First-principles data

| Crystal | Symmetry | Case | Theory | Result | measured |
|---|---|---|---|---|---|
| tetragonal intermetallic Pd4Ag3Cd | I4/mmm | (101) facet | DFT-PBEsol | surface energy per unit area 1.3 J/m² | - |
| orthorhombic intermetallic BaSrPb | Pnma | - | DFT-r2SCAN | ρ 5.64 g/cm^3; E_hull (compound itself excluded from the hull) -21 meV atom⁻¹; cohesive energy per atom 2.97 eV per atom | - |
| LaRh3B2 | P6/mmm | - | linear response in PBEsol | electron-phonon coupling constant λ 0.72 | electron–phonon coupling constant 0.43 (hexagonal kagome-layered structure, by McMillan's formula, heat capacity with McMillan formula) |
| Cu3Ga | Pm-3m | spin-orbit: if heavy | DFT-r2SCAN | r2SCAN resistivity of a square wire of width 8 nm at 300 K, including any spin-orbit correction 13.0 μΩ cm | - |
| rhombohedral yttrium bismuth oxide (YBiO3) | R-3 | - | DFT-HSE06 | calculated smallest valence-to-conduction band separation at the same k-point 4.95 eV; bandgap calculated with spin–orbit coupling (SOC) 4.34 eV; ρ 6.07 g/cm^3; E_hull (compound itself excluded from the hull) 100 meV atom⁻¹ | YBiO3 (defective fluorite-type cubic, Fm-3m): smallest direct gap 3.6 eV (film, spectroscopic ellipsometry and optical transmission) |
| chalcopyrite BCuTe2 | - | carriers: holes | full matrix elements in PBEsol, on HSE06's bands | hole mobility μh (full matrix elements) 3400 cm² V⁻¹ s⁻¹ | - |
| MgCd2In2As2Se2S | Imm2 | - | DFT-r2SCAN | ρ 4.95 g/cm^3; E_hull (compound itself excluded from the hull) 39 meV atom⁻¹; cohesive energy per atom 3.00 eV per atom | - |
| orthorhombic BBiMgO4 | Pnma | - | MPB, on r²SCAN with the gap of HSE06 | lower wavelength bound of a waveguide's anomalous-dispersion regime 679 nm | - |
| CuBe3GaO5 | R3m | - | DFT-r2SCAN | atomic volume 8 Å³ per atom | - |
| orthorhombic Br5Cu2In6O5 | Cmcm | - | r²SCAN, for the best-conducting or the mean polarisation | lowest plasmon excitation energy (polarization-averaged or polarized along the best-conducting direction) 1.62 eV | - |
| hexagonal nickel zirconium sulfide (NiZrS2) | P63mc | NSP calculation | r²SCAN+rVV10 | atomic volume 17 Å³ per atom | - |
| orthorhombic manganese aluminum fluoride (MnAlF5) | Cmcm | - | r²SCAN+U | bulk modulus K 96 GPa | - |